First-principles data

- MnHgCl$_2$ (C2/m), +2.4% isotropic strain within the (010) plane: PBEsol+SOC maximum local spin moment 4.380 μ_B, magnitude of the largest atomic orbital magnetic moment 0.003 μ_B
- 1T-NbTe$_2$, pressurized to 0.5 GPa: rVV10 (remark: without LO-TO splitting) highest optical phonon frequency at Γ 245 1/cm; vs experimental value: NbTe2 (monoclinic distorted 1T, C2/m) at ambient pressure: highest zone-centre phonon 254.1 cm⁻¹ (Raman spectroscopy)
- NaSnBr3 (Cmc21), +1% biaxial strain in the (010) plane: LC-ωPBE theoretical band gap 7.36 eV
- ordered Ba$_{0.5}$Sr$_{0.5}$ScSe$_3$ (Cm): PBEsol volume per atom 28.0 Å3/atom
- luzonite-type In$_{0.75}$Ga$_{0.25}$As (P$\bar{4}$3m): PET-MAD-S 1.6 (machine-learned potential) volume per atom 27.0 Å3/atom
- LiAgGa$_2$Te$_4$ (I$\bar{4}$): PET-OMat-S (machine-learned potential) (remark: without LO-TO splitting) highest optical phonon frequency at Γ 302 1/cm
- PtSSe (P$\bar{3}$m1): r2SCAN+D3(BJ) volume per atom 19.9 Å3/atom
- IrPt$_3$Rh$_4$ (R$\bar{3}$m): HSE06 (remark: without LO-TO splitting) highest optical phonon frequency at Γ 239 1/cm
- Ca$_2$Zn$_5$O$_7$ (R3m): PBEsol formation enthalpy -1.79 eV per atom
- ScZrPd$_6$ (P4/mmm): PET-OMat-S (machine-learned potential) shear modulus (VRH average) 71.84 GPa, Hill-averaged Young's modulus 186.7 GPa, elastic stiffness c11 265.1 GPa, elastic stiffness c12 78.09 GPa, elastic stiffness c13 122.4 GPa, elastic stiffness c33 221.7 GPa
- chalcopyrite BeSnAs$_2$: HSE06 theoretical lowest direct bandgap 1.556 eV
- ordered Hf$_{0.5}$Ti$_{0.5}$WO$_4$ (Cmmm): PBEsol (remark: without LO-TO splitting) highest optical phonon frequency at Γ 778 1/cm
- BSeCl (Amm2), +1% uniaxial strain parallel to [010]: rVV10 volume per atom 24.2 Å3/atom
- I$_2$BrF (C2/m): HSE06+D3(BJ) shear modulus (VRH average) 4.56 GPa, Hill-averaged Young's modulus 11.86 GPa, frequency of the highest optical mode at Γ in the computed cell 430.7 1/cm, mixing enthalpy with respect to Cmcm IBr and Cmcm IF -3.267 meV/atom, Hill-averaged Poisson ratio 0.300
- ordered Cs$_{1.5}$K$_{0.5}$Se (P$\bar{4}$m2): vdW-DF volume per atom 47.8 Å3/atom
- Mg2H2O3 (P-3m1), -3% uniaxial strain along [11-20], other dimensions held: r2SCAN+D3(BJ) lowest Γ-point phonon frequency excluding acoustic modes (imaginary reported as negative) 153.9 1/cm
- Mn (R$\bar{3}$m): HSE06 mean density of states in a window of roughly ±0.2 eV centred on E$_F$ 0.807 states/eV per atom, mean Fermi velocity ⟨v$_F$⟩ 3.654 10⁵ m/s
- TiSeTe (P6$_3$mc), in the unit cell of ZrSeTe: r2SCAN+D3(BJ) lowest Γ-point phonon frequency excluding acoustic modes (imaginary reported as negative) 11.19 1/cm
- Sc4AsSb2Bi (P2/m), -2.4% biaxial strain in the (001) plane: OFR2 mean density of states in a window of roughly ±0.2 eV centred on E$_F$ 0.171 states/eV per atom
- Mn$_2$CoZn (P4mm): r2SCAN volume per atom 13.5 Å3/atom
- PNO$_2$F$_6$ (Cmmm): PBEsol+D3 (remark: doubtful: it relaxed to a cell whose proportions differ from the given one's by over 8%) volume per atom 11.0 Å3/atom
- NaBeAs (P4/nmm): r2SCAN (remark: doubtful: two programs disagree under PBEsol) κ$_L$,c(300 K) 3.571 W/(m·K)
- ordered KNa$_{0.5}$Li$_{0.5}$Se (P$\bar{4}$m2): PBEsol ρ$_{calc}$ 2.796 g/cm3, average nearest-neighbour interatomic distance 2.960 Å, a 4.601 Å, lattice constant c 7.464 Å, mean distance between the potassium site and the 9 closest atoms 3.419 Å
- Mg$_2$Y$_2$Au$_2$AgZn (P$\bar{4}$m2), in the unit cell of Mg$_2$Sc$_2$Au$_2$AgZn: r2SCAN+SOC mean density of states in a window of roughly ±0.2 eV centred on E$_F$ 0.485 states/eV per atom
- CdY$_2$O$_4$ (Cmcm): r2SCAN volume per atom 13.9 Å3/atom
- ordered LaAl$_{0.5}$In$_{0.5}$O$_3$ (R$\bar{3}$): PBEsol formation enthalpy -2.94 eV per atom
- VMoSi$_2$Ge$_2$ (Cm): PET-OMat-S (machine-learned potential) shear modulus (VRH average) 127.4 GPa, Hill-averaged Young's modulus 302.3 GPa, frequency of the highest optical mode at Γ in the computed cell 336.3 1/cm, mixing enthalpy with respect to C2/m VMoSi$_4$ and C2/m VMoGe$_4$ 36.11 meV/atom, Hill-averaged Poisson ratio 0.187, polycrystalline longitudinal sound velocity 6.967 km s⁻¹
- CdZn2S3 (P3m1), at 1.5 GPa: HSE06 volume per atom 21.3 Å3/atom
- TaCu$_2$Al (P4/mmm): SevenNet-l3i5 (machine-learned potential) (remark: without LO-TO splitting) highest optical phonon frequency at Γ 298 1/cm
- Ba$_2$HgO$_2$Cl$_2$ (C2/m): r2SCAN ρ$_{calc}$ 5.509 g/cm3, average nearest-neighbour interatomic distance 2.541 Å, b-axis lattice constant 4.213 Å, lattice constant c 8.044 Å, interaxial angle β in the conventional cell 120.9 °, mean distance between the barium site and the 3 closest atoms 2.592 Å
- RaMgPH (P3m1), +1% (0001) biaxial strain, out-of-plane dimension fixed: AK13 theoretical band gap 3.23 eV
- Al$_4$CO$_4$ (I$\bar{4}$): r2SCAN formation enthalpy -2.45 eV per atom; vs experimental value: Al4CO4 (phase not stated): formation enthalpy -557.8 kcal/mol, or -2.688 eV/atom (298 K, critically assessed value)